Simulation summary

At the LDA level, Cl2Mn (C2/m) (+1.5% shear strain between [100] and [010]) shows a maximum site-projected spin moment of 4.305 μ_B.

According to PBE+U, MnNaO3Tl (Fddd) has a maximum site-projected spin moment of 4.570 μ_B.

According to PBE+U, Ba3CrO5 (I4/mcm) has a maximum site-projected spin moment of 1.940 μ_B.

At the r²SCAN level, B2CaCrO6 (R-3) shows a maximum site-projected spin moment of 2.180 μ_B.

At the r²SCAN level, Bi3Co2O7 (Cmc2_1) shows a maximum site-projected spin moment of 2.370 μ_B.

At the LAK level, Bi2FeO6Sc (R3) (+2% biaxial strain in the (0001) plane) shows a maximum site-projected spin moment of 4.129 μ_B.

At the r²SCAN level, Co3Li4NiO8 (R-3m) shows a maximum site-projected spin moment of 1.120 μ_B.

At the PBE level, Au3Ni6Sr2 (R-3c) shows a maximum site-projected spin moment of 0.450 μ_B.

At the PBE+U level, FeTeO3F (P21/c) shows a maximum site-projected spin moment of 4.330 μ_B.

At the PBEsol0 level, Cu2CoSnS4 (Fmm2) shows a maximum site-projected spin moment of 2.395 μ_B.

According to PBE+U, CoTiSbO6 (P42nm) has a maximum site-projected spin moment of 3.100 μ_B.

According to r²SCAN, Mn2O10SbSr5 (I4/mmm) has a maximum site-projected spin moment of 3.350 μ_B.

According to r²SCAN, Ca3FeGaO6 (R-3c) has a maximum site-projected spin moment of 4.040 μ_B.

At the LDA level, Re2S4Cl5 (P1) shows a maximum site-projected spin moment of 0.659 μ_B.

In the lab, Ba2O6RuY (Fm-3m) shows an ordered moment of 2.2 μB (B-site ordered cubic double perovskite, powder, for Ru, neutron diffraction). At the revPBE level, Ba2O6RuY (Fm-3m) shows a maximum site-projected spin moment of 1.847 μ_B.

At the r²SCAN level, Y4Mn3ZnO12 (P-1) shows a maximum site-projected spin moment of 3.750 μ_B.

According to LDA, Hg2CuTi-type CoSiTi2 (-1% biaxial strain in the (001) plane) has a maximum site-projected spin moment of 1.217 μ_B, a total energy per atom referenced to zero strain of 1.991 meV/atom and a ⟨σ∥⟩ (tension positive) of -2.492 GPa.

According to revPBE, AsCr4LiO8 (I-4m2) (+1% biaxial strain in the (001) plane) has a maximum site-projected spin moment of 2.724 μ_B.

At the PBE+U level, Cl3CoNa (Cmcm) shows a maximum site-projected spin moment of 2.638 μ_B.

At the rev-vdW-DF2 level, Ge2S5SbV (P3m1) shows a maximum site-projected spin moment of 1.951 μ_B.

According to PBE+U, CrGe2O20Sn7 (C2/m) has a maximum site-projected spin moment of 2.170 μ_B.

According to PBE+U, CoNi5O8 (F-43m) has a maximum site-projected spin moment of 3.040 μ_B.

In experiments on Mn (γ) at ambient pressure, the ordered moment is 2.3 μB (for Mn, antiferromagnetic state). At the r²SCAN level, Mn (Im-3m) (at 6 GPa) (remark: doubtful) shows a maximum site-projected spin moment of 1.268 μ_B.

Measurements on KCrS2 (R-3m) find an ordered moment of 3.04 μB (powder, for Cr, neutron diffraction). At the WC level, KCrS2 (R-3m) shows a maximum site-projected spin moment of 2.794 μ_B.